Simulation summary

compound  symmetry  system  measured  functional  remark  result
Y4S3O4  Amm2  at 4.5 GPa  -  vdW-DF-cx  -  electron effective mass 0.37 electron masses
Ga2SSe2  R3m, No. 160  -  -  vdW-DF-cx  -  volume 22.6 Å³ per atom
Ni2W  C2/m, No. 12  -  -  DFT-PBEsol  -  bulk modulus 272 GPa
CuMo5  C2/m, No. 12  -  -  MACE-MPA-0 (machine-learned potential)  -  formation energy 0.31 eV per atom
Pb5ZnS3Te3  P3m1  -  -  GW (G0W0 from r²SCAN)  -  onset of strong absorption (10 per μm) 1.819 eV; reflectance at 589 nm 48.55 %; refractive index at 589 nm 5.346; extinction coefficient at 589 nm 1.137; refractive index at 193 nm 1.190; extinction coefficient at 193 nm 1.847
Ca2F2Te  P-3m1, No. 164  -1.5% biaxial (11-20) strain at constant perpendicular cell length  -  hybrid DFT (HSE06)  -  theoretical smallest direct gap 2.467 eV; energy relative to the unstrained cell 4.010 meV/atom; mean in-plane stress, positive in tension -2.107 GPa
As2Cu2Lu  P-3m1, No. 164  -  -  hybrid DFT (HSE06)  doubtful: it includes the strain energy of another functional's geometry  formation energy -0.66 eV per atom
BaF6InV  P3m1, No. 156  parallel spin configuration  -  DFT-PBEsol  -  largest spin moment on one atom 1.473 μB
Cd5Hg2S6Se  R3m, No. 160  -  -  DFT (r2SCAN)  -  theoretical band gap 0.37 eV
CaFLiSe  P4/nmm, No. 129  -  -  hybrid DFT (HSE06)  -  electron effective mass 0.41 electron masses
AgAl4Co3  P4/mmm, No. 123  1.5 GPa  -  PET-MAD-S 1.6 (machine-learned potential)  -  volume 12.4 Å³ per atom
C6N6Se3  P21, No. 4  2 GPa  -  r²SCAN+D3(BJ)  -  electron effective mass 1.67 electron masses
C6Si2Ta3W  P3m1, No. 156  -  -  MACE-MPA-0 (machine-learned potential)  -  volume 12.7 Å³ per atom
Ta2Se3  P21/m  +1.5% biaxial strain in the (100) plane, other dimensions held  -  DFT-PBEsol  -  density of states within about 0.2 eV of the Fermi level 0.420 states/eV per atom; energy relative to the unstrained cell 6.035 meV/atom; mean in-plane stress, positive in tension 3.135 GPa
In3Al3P2As4  P3m1  -1.5% biaxial strain in the (0001) plane  -  hybrid DFT (HSE06)  -  lattice constant a 4.047 Å; lattice constant c 20.40 Å; density 4.517 g/cm³; mean distance to the nearest neighbour 2.471 Å; shortest distance from In to its first shell of neighbours 2.554 Å; longest distance from In to its first shell of neighbours 2.631 Å
TiMoCo3Pt3  P-4m2  -1.5% biaxial strain in the (001) plane  -  PBEsol+DMFT  -  largest lasting moment of a d shell in the paramagnet 0.872 μB; largest instantaneous moment of a d shell 1.782 μB; mass enhancement of the quasiparticles 1.834
CuHfPd  I4mm, No. 107  -  -  SevenNet-l3i5 (machine-learned potential)  without LO-TO splitting  highest zone-center phonon 204 cm⁻¹
Mn2N  P-31m  spins 120° order  -  AM05  -  magnetic moment 0.00 μB per atom
CrP2  P-6m2  -  -  DFT (LDA)  -  volume 13.7 Å³ per atom
C7H3F2As  P21/m, No. 11  -  -  rVV10  -  electron effective mass 2.62 electron masses
lonsdaleite (C)  P63/mmc, No. 194  -  a = 2.518, c = 4.183 Å (polycrystal, XRD Rietveld refinement); C (phase not stated): density = 3.5 g/cm³ (293 K, higher of two allotrope values)  hybrid DFT (HSE06)  -  density 3.564 g/cm³; mean distance to the nearest neighbour 1.532 Å; lattice constant a 2.495 Å; lattice constant c 4.152 Å; shortest distance from C to another atom 1.532 Å
UCoP2  P4/nmm  +1% uniaxial strain along [001]  -  DFT (r2SCAN)  doubtful  energy relative to the unstrained cell 0.757 meV/atom; uniaxial stress, positive in tension 1.637 GPa
AlAuC2V4  P-6m2, No. 187  -  -  DFT (r2SCAN)  -  density of states within about 0.2 eV of the Fermi level 0.496 states/eV per atom; shear modulus (Hill average) 117.0 GPa; Young's modulus (Hill average) 292.9 GPa; elastic constant C11 362.1 GPa; elastic constant C12 103.7 GPa; elastic constant C13 123.6 GPa
SrMgAl4  P6/mmm  -  -  DFT (LDA)  -  density of states within about 0.2 eV of the Fermi level 0.496 states/eV per atom
FeGaMnV  F-43m, No. 216  ε_[111] = +2.4%, uniaxial  -  MS-B86bl  doubtful  density of states within about 0.2 eV of the Fermi level 0.592 states/eV per atom; mean Fermi velocity 1.963 10⁵ m/s; spin polarisation near the Fermi level -93.22 %; largest spin moment on one atom 1.286 μB
rock-salt HK  -  -  -  DFT-PBEsol  -  theoretical band gap 3.25 eV
S3Sb2  R-3c, No. 167  -  -  DFT-PBEsol  doubtful: it relaxed to a cell whose proportions differ from the given one's by over 8%  electron effective mass 0.20 electron masses
benitoite-type BaO9Si4  -  -  -  WC  doubtful: it includes the strain energy of another functional's geometry  formation energy -2.87 eV per atom
AgAlCuPt  F-43m, No. 216  -  -  DFT-PBEsol  -  volume 14.4 Å³ per atom
MgO8P2Sn  C2/m, No. 12  +1% biaxial (010) strain at constant perpendicular cell length  -  DFT (r2SCAN)  doubtful  hole mass (harmonic mean over directions) 2.069 m_e
Fe3Ni6PdPt2  Pmm2, No. 25  -  -  WC  -  density of states within about 0.4 eV of the Fermi level 0.885 states/eV per atom; spin polarisation near the Fermi level -57.95 %; largest spin moment on one atom 3.071 μB
I6Li2Ti  P-31m, No. 162  -  -  PET-OMAD-S+D3(BJ) (machine-learned potential)  -  shear modulus (Hill average) 14.34 GPa; Young's modulus (Hill average) 35.69 GPa; elastic constant C11 47.06 GPa; elastic constant C12 15.25 GPa; elastic constant C13 10.34 GPa; elastic constant C33 44.02 GPa